monoclinic Rb₄Ge₃SiTe₆ in P2₁ by r2SCAN+rVV10 => magnetization M 0.0 μB per atom
orthorhombic Hf₇Si in Fmmm by r2SCAN => magnetization M 0.0 μB per atom
LaAu2InO4 in R3 by r2SCAN => magnetization M 0.0 μB per atom
Mn2AlGe2 in Cmmm by r2SCAN => magnetization M 0.1 μB per atom
orthorhombic Hf₂GeO₆ in P2₁2₁2₁ by r2SCAN+U => magnetization M 0.0 μB per atom
Ti2ReO6 in P42/mnm by r2SCAN => magnetization M 0.0 μB per atom
Fr2KSb in F-43m by r2SCAN+rVV10 => magnetization M 0.0 μB per atom
TiMoBe4 in P63/mmc by PBEsol (remark: the magnetic order is undecided) => magnetization M 0.1 μB per atom
Ti6MnGe in P-6m2 by r2SCAN => magnetization M 0.0 μB per atom
TiCF7 in P-1 by r2SCAN+U+rVV10 => magnetization M 0.0 μB per atom
BaMo2O6 in Cmcm by r2SCAN => magnetization M 0.0 μB per atom
orthorhombic ScLaSr₂O₅ in P2₁2₁2 by r2SCAN => magnetization M 0.0 μB per atom
cubic In₃As₅O₁₂ in I-43m by r2SCAN+rVV10 => magnetization M 0.0 μB per atom
rhombohedral ZrSc₄N₂ in R3m by r2SCAN (remark: the magnetic order is undecided) => magnetization M 0.0 μB per atom
orthorhombic MnNb₄C₂ in Cmcm by r2SCAN => magnetization M 0.0 μB per atom
KMgAs in P4/nmm by r2SCAN+rVV10 => magnetization M 0.0 μB per atom
ScTaO3S in Pmmm by r2SCAN+rVV10 => magnetization M 0.0 μB per atom
Nb2VO5 in Cmcm by r2SCAN+U => magnetization M 0.6 μB per atom
orthorhombic RhSb in Pnma by r2SCAN+rVV10 => magnetization M 0.0 μB per atom
triclinic Ti₅O₈ in P1 by r2SCAN+U => magnetization M 0.0 μB per atom
TaVSbTe6 in P3 by r2SCAN+rVV10 (remark: the magnetic order is undecided) => magnetization M 0.1 μB per atom
SmMn2Ge2 in P21/m by r2SCAN (remark: 4f moments left out) => magnetization M 0.0 μB per atom [experiment: SmMn2Ge2 (ThCr2Si2-type body-centred tetragonal, I4/mmm): saturation moment per atom = 0.82 μB (single crystal, SQUID magnetometry)]
BiNbO4 in C2/c by r2SCAN => magnetization M 0.0 μB per atom
hexagonal AlCo₃Mn₂ in P6₃/mmc by r2SCAN => magnetization M 2.1 μB per atom
monoclinic CuZr₂Si in C2/m by r2SCAN => magnetization M 0.0 μB per atom
Ge2SeS in P21/c by rev-vdW-DF2 => magnetization M 0.0 μB per atom
rhombohedral BC₆N in R3m by r2SCAN => magnetization M 0.0 μB per atom
orthorhombic NiCoGe in Pnma by r2SCAN => magnetization M 0.0 μB per atom
monoclinic ScHfC₂N₅ in P2₁/m by r2SCAN+rVV10 => magnetization M 0.0 μB per atom
Mg3SiPN5 in P21/c by r2SCAN+rVV10 => magnetization M 0.0 μB per atom
orthorhombic ZrSr₂Se₄ in Pbam by r2SCAN => magnetization M 0.0 μB per atom
monoclinic Cs₈TeSe₃ in Pm by r2SCAN => magnetization M 0.0 μB per atom